DFT results

| compound | space group | system | observed | theory | result |
|---|---|---|---|---|---|
| Y3Se2SF3 | R32 | - | - | SevenNet-l3i5 (machine-learned potential) | Hill-averaged shear modulus G_H 40.62 GPa; Young's modulus (Voigt–Reuss–Hill average) 106.4 GPa; ω_max(Γ) of the simulation cell 333.6 cm-1; mixing energy relative to YSeF and YSF in the P-6m2 structure 6.938 meV per atom; Voigt-Reuss-Hill Poisson ratio ν_VRH 0.310; polycrystalline P-wave velocity 5.290 km/s |
| rhombohedral germanium monotelluride | - | - | GeTe (Fm-3m): volume 27.27 Å³/atom (diffraction) | LDA | cell volume per atom 25.4 Å³/atom |
| antiperovskite Sr3NSb | - | under biaxial strain of -2% in the (001) plane | - | AM05 | E(ε) − E(0) 8.818 meV per atom; average in-plane stress (σ_xx + σ_yy)/2 (tensile > 0) -2.588 GPa |
| Sc3Tl2InSe6 | C2/m | - | - | r²SCAN | hole effective mass (harmonic mean over directions) 0.240 m_0 |